First-principles data

Calculations on Cu5PO4Te (P4/nmm) with BEEF-vdW yield a formation energy of -0.86 eV per atom.

Calculations on rhombohedral Cu$_4$AgPt$_2$Ru (R$\bar{3}$m) with PBEsol+DMFT yield a largest lasting moment of a d shell in the paramagnet of 0.779 μB, a largest instantaneous moment of a d shell of 1.667 μB and a mass enhancement of the quasiparticles of 1.399.

Calculations on rhombohedral Sn$_6$AuCu$_3$ (R$\bar{3}$m) (-3% uniaxial strain along [0001]) with HSE06 yield a volume of 21.6 Å³ per atom.

With AM05, we obtain for BaNbS3 (Pm-3m) a density of states within about 0.2 eV of the Fermi level of 0.285 states/eV per atom.

Calculations on Rb3CrTe4 (I-43m) with N12 yield a volume of 41.4 Å³ per atom.

With r2SCAN, we obtain for MnBSn (P21/m) a density of states within about 0.2 eV of the Fermi level of 0.386 states/eV per atom.

With HSE06, we obtain for tetragonal La$_2$GdO$_4$Cl (P4/mmm) a calculated band gap of 3.62 eV.

Calculations on Si3NbHf2N6 (P3m1) with TM yield a density of states within about 0.4 eV of the Fermi level of 0.230 states/eV per atom.

With MACE-MPA-0 (machine-learned potential), we obtain for hexagonal CoN (cobalt mononitride) (P6$_3$mc) a volume of 9.6 Å³ per atom.

Calculations on Ag5Cd2 (P-1) with vdW-DF-cx yield a density of states within about 0.2 eV of the Fermi level of 0.289 states/eV per atom.

Calculations on NbTa2VC3 (R3m) with r2SCAN yield a calculated band gap of 0.00 eV.

With rev-vdW-DF2, we obtain for monoclinic TiHfS$_3$Se (Cm) (remark: without LO-TO splitting) a highest zone-center phonon frequency of 332 cm⁻¹.

With rev-vdW-DF2, we obtain for TaIr3 (I4/mmm) (remark: doubtful: it includes the strain energy of another functional's geometry) a formation energy of -0.63 eV per atom.

With r2SCAN, we obtain for monoclinic ZnAg$_2$Y (C2/c) a density of states within about 0.2 eV of the Fermi level of 0.437 states/eV per atom.

With PBEsol, we obtain for Ruddlesden-Popper strontium orthotitanate a volume of 13.4 Å³ per atom. In experiments on it, the volume is 13.58 Å³/atom (diffraction).

With OFR2, we obtain for cubic SnHf$_3$ (Pm$\bar{3}$m) a formation energy of -0.27 eV per atom.

Calculations on rhombohedral Co$_3$FeSc$_2$ (R$\bar{3}$m) with PBEsol yield a shear modulus (Hill average) of 60.90 GPa, a Young's modulus (Hill average) of 154.9 GPa, an elastic constant C11 of 205.3 GPa, an elastic constant C12 of 75.77 GPa, an elastic constant C13 of 60.92 GPa and an elastic constant C33 of 211.3 GPa.

Calculations on trigonal HgCd$_2$Mg$_3$Se$_6$ (P3m1) with SCAN yield a hole mass (harmonic mean over directions) of 0.345 m_e.

Calculations on Cs2ZnSi (Cmcm) with HSEsol+SOC yield a calculated band gap of 0.92 eV.

Calculations on rhombohedral IrFe$_3$Si$_4$ (R3) with MN15-L yield a net magnetic moment of 0.50 μB per atom.

Calculations on skippenite (Bi2Se2Te) (R-3m) (+1.2% uniaxial strain along [0001]) with HSEsol yield an onset of strong absorption (10 per μm) of 1.755 eV, a reflectance at 589 nm of 55.23 %, a refractive index at 589 nm of 6.133, an extinction coefficient at 589 nm of 1.977, a refractive index at 193 nm of 0.887 and an extinction coefficient at 193 nm of 1.495.

With PBEsol, we obtain for monoclinic Ag$_2$SbInTe$_4$ (C2) (remark: doubtful: it relaxed to a cell whose proportions differ from the given one's by over 8%) a formation energy of -0.04 eV per atom.

Calculations on rhombohedral Ga$_7$Ag$_2$LaCa$_2$ (R$\bar{3}$m) with AM05 yield a density of states within about 0.4 eV of the Fermi level of 0.378 states/eV per atom.

Calculations on Pb3MoO6 (C2/m) (-1% biaxial strain in the (001) plane) with PBEsol yield a volume of 15.0 Å³ per atom.